MgLu2O4 (space group Fd-3m); DFT (r2SCAN); volume: 13.5 Å³/atom
ordered In0.4Al0.6Sb (space group C2221); DD-r2SCANH with spin-orbit coupling; computed band gap: 1.42 eV
ordered Nb3Sn0.25Ge0.75 (space group P-1); DFT (r2SCAN); density: 8.37 g/cm³; energy above competing phases: 73 meV/atom; cohesive energy: 6.03 eV/atom; states at Fermi level: 0.65 per eV per atom
GeSe (space group Pnnm); TASK; computed band gap: 0.26 eV; vs expt.: GeSe (Pnma): band gap = 1.0 eV (single crystal, optical absorption)
Sc3MoN4 (space group Pm-3m); DFT (r2SCAN); largest atomic moment: 1.20 μB; magnetisation: 0.00 T; lead of parallel spins over the best other order: -236 meV per magnetic atom
GaGe2AsH2Cl2 (space group P3m1); r2SCAN+rVV10; net moment: 0.00 μB/atom
Al3Pd5 (space group Pbam); linear response in r2SCAN; electron-phonon coupling λ: 0.27
AlGaY (space group P-6m2), spin-orbit: if heavy; DFT (r2SCAN); resistivity at 300 K of a square wire 8 nm wide in r2SCAN, with any correction for spin-orbit coupling: 32.1 μΩ cm
GaSiTe (space group R-3m); r2SCAN+rVV10; density: 4.69 g/cm³; energy above competing phases: 25 meV/atom; cohesive energy: 3.70 eV/atom
CdBi3Ge3As5O24 (space group P3); hybrid DFT (HSE06); computed band gap: 3.55 eV
Pd8Te (space group I4/mmm); DFT (r2SCAN); density: 11.60 g/cm³; energy above competing phases: 12 meV/atom; cohesive energy: 4.02 eV/atom; states at Fermi level: 0.99 per eV per atom
InBaSbF (space group P4/nmm); r2SCAN+rVV10; energy of formation: -1.90 eV/atom